DFT results

Within r²SCAN, a Pd8NbTi2(100) slab (#12) (13.2 Å thick) is found to have a computed energy band gap of 0.0 eV.

Within PBEsol+D3, a SnAu2SrS4(010) slab (#23) (15.2 Å thick) is found to have a computed energy band gap of 1.3 eV.

a HgPd(001) slab (#198) (10.4 Å thick) was studied in v2-sregTM, where its computed energy band gap equals 0.0 eV.

a BiGaPt2Zr2(110) slab (#122) (6.7 Å thick) was studied in HSE, where its computed energy band gap equals 0.0 eV.

ordered SnS0.5Se1.5 (#2) was studied in HSE06+D3, where its computed energy band gap equals 1.3 eV.

a Cu5Pd4(001) slab (#71) (10.6 Å thick) was studied in HSE, where its computed energy band gap equals 0.0 eV.

Ir3Hf2Mg (#123) was studied in MGGAC, where its computed energy band gap equals 0.0 eV.

a ScYCSe(11-20) slab (#186) (5.4 Å thick) was studied in GGA-PBEsol, where its computed energy band gap equals 0.3 eV.

Ag2SiSe3 (#36) was studied in HSE, where its computed energy band gap equals 1.6 eV.

A nanosheet of MoZnF6 (#12) (number of layers: 2) was studied in HSE, where its computed energy band gap equals 2.3 eV.

Within HSE, Zr4N3 (#139) is found to have a computed energy band gap of 0.0 eV.

A sheet of PtSSe (C2/m) (3 layers) was studied in HSE12, where its computed energy band gap equals 1.4 eV.

Within HSE, AuMn2Zr3 (#123) is found to have a computed energy band gap of 0.0 eV.

Within HSE, a TaHfSi(100) slab (#129) (5.7 Å thick) is found to have a computed energy band gap of 0.0 eV.

The (001) surface of NaSO2 (P2/c) (8.6 Å film) was studied in LDA, where its computed energy band gap equals 0.0 eV.

Ag2Ba2SeTeF2 (#99) was studied in r²SCAN, where its computed energy band gap equals 1.8 eV.

The (11-20) surface of V4C2PS (P-6m2) (6.1 Å film) was studied in r²SCAN, where its computed energy band gap equals 0.0 eV.

Within GGA-PBEsol, a ZnMn2Zr3(101) slab (#123) (6.0 Å thick) is found to have a computed energy band gap of 0.0 eV.

an ordered Ba0.5Ca0.5As(11-20) slab (#187) (14.2 Å thick) was studied in r²SCAN, where its computed energy band gap equals 0.0 eV.

Within HSE, the (100) surface of Ag2Al (P4/nmm) (5.7 Å film) is found to have a computed energy band gap of 0.0 eV.

CoMo5Ta6 (#71) was studied in HSE, where its computed energy band gap equals 0.0 eV.

A sheet of BSe (Fmm2) (4 layers) was studied in GW (G₀W₀@r2SCAN), where its computed energy band gap equals 3.4 eV.

a MoTiNb2C4(100) slab (#119) (4.4 Å thick) was studied in HISS, where its computed energy band gap equals 0.0 eV.

Within r²SCAN, SnNi3 (#59) is found to have a computed energy band gap of 0.0 eV. Experiment gives SnNi3 (P63/mmc) a band gap of 0 eV (metallic, no gap).